Calculations on monoclinic CaSi₂H₄I₂ (C2/m, #12) with r2SCAN+rVV10 yield a calculated minimum direct band gap of 3.23 eV. Calculations on rock-salt calcium selenide (Fm3̄m, #225) with DFT-r2SCAN yield a calculated minimum direct band gap of 3.46 eV. In experiments on it, the smallest direct gap is 4.9 eV (at an unstated temperature). Calculations on cubic NH₄Br (ammonium bromide) (P4̄3m, #215) with DFT-HSE06 yield a calculated minimum direct band gap of 5.58 eV. With DFT-HSE06, we obtain for LuInO3 (R-3) a calculated minimum direct band gap of 4.63 eV. With DFT-HSE06, we obtain for triclinic Hg₂GeF₆ (P1̄, #2) a calculated minimum direct band gap of 4.08 eV. Calculations on rhombohedral sodium scandium zirconium nitride (NaScZr₂N₄) (R3̄m, #166) with DFT-r2SCAN yield a calculated minimum direct band gap of 2.42 eV. With DFT-HSE06, we obtain for HT-cuprous cyanide a calculated minimum direct band gap of 4.07 eV. With DFT-HSE06, we obtain for trigonal Li₄Mg₂ON₂ (P3m1, #156) a calculated minimum direct band gap of 2.15 eV. Calculations on trigonal LaAlTeO₆ (P312, #149) with DFT-HSE06 yield a calculated minimum direct band gap of 5.75 eV and a calculated SOC-corrected band gap of 5.47 eV. Calculations on tetragonal mercury aluminum telluride (HgAl₂Te₄) (I4̄, #82) with DFT-HSE06 yield a calculated minimum direct band gap of 1.96 eV. With r2SCAN+rVV10, we obtain for tetragonal lithium calcium antimonide (LiCaSb) (P4/nmm, #129) a calculated minimum direct band gap of 1.15 eV. With DFT-HSE06, we obtain for ReAsO6 (R-3) a calculated minimum direct band gap of 3.22 eV.